Computed values

Compound & Symmetry & Case & Functional & Remark & Calculated band-gap energy [eV] & expt. \\
\hline
NbWAl10 & P312 & +2% biaxial strain in the (0001) plane & PW91 & - & 0.0 & - \\
Ga5P2As2Sb & Cm & -3% biaxial strain in the (001) plane & DFT-PBE & - & 0.5 & - \\
Ta$_{3}$NbS$_{10}$ & Cm, monoclinic & - & DFT-PBEsol & - & 0.0 & - \\
Pb2SnTiO6 & I4mm & - & PBEsol+U & - & 2.2 & - \\
HSnPO$_{3}$ & - & freestanding sheet & HSE06@PBE & - & 5.2 & - \\
Ta$_{2}$NbSi$_{6}$ & C222, orthorhombic & 2.5 GPa & DFT-PBE & - & 0.0 & - \\
GeTiO$_{4}$ & Pmmm, orthorhombic & - & DFT-HSE06 & - & 3.1 & - \\
GaB$_{2}$N$_{2}$P & P3m1, trigonal & 15 GPa & GW (G₀W₀@PBE) & - & 1.3 & - \\
RhNiAl2 & P4/mmm & +2.4% uniaxial strain along [001], other dimensions held & DFT-PBE & - & 0.0 & - \\
In2GaAlSbAs3 & Pmm2 & - & GW (G₀W₀@PBE) & - & 0.7 & - \\
VNb$_{2}$CN$_{2}$ & P-6m2, hexagonal & - & DFT-PBEsol & - & 0.0 & - \\
LuTaO$_{4}$ & P-4m2, tetragonal & 1.5 GPa & GW (G₀W₀@PBE) & doubtful: the step to a band edge, which was taken from another method's bands, may not hold here & 2.2 & - \\
LaYAl$_{2}$O$_{6}$ & R32, rhombohedral & 8 GPa & HSE06@PBE & - & 6.6 & - \\
ScGaN$_{2}$ & P3m1, trigonal & - & DFT-HSE06 & - & 3.5 & - \\
M'-YTaO$_{4}$ & - & - & HSE06@PBE & - & 5.9 & optical gap 5.1 eV (at an unstated temperature, from absorption and luminescence, on a powder) \\
Hf$_{2}$SnS$_{6}$ & - & freestanding sheet & HSEsol & - & 1.8 & - \\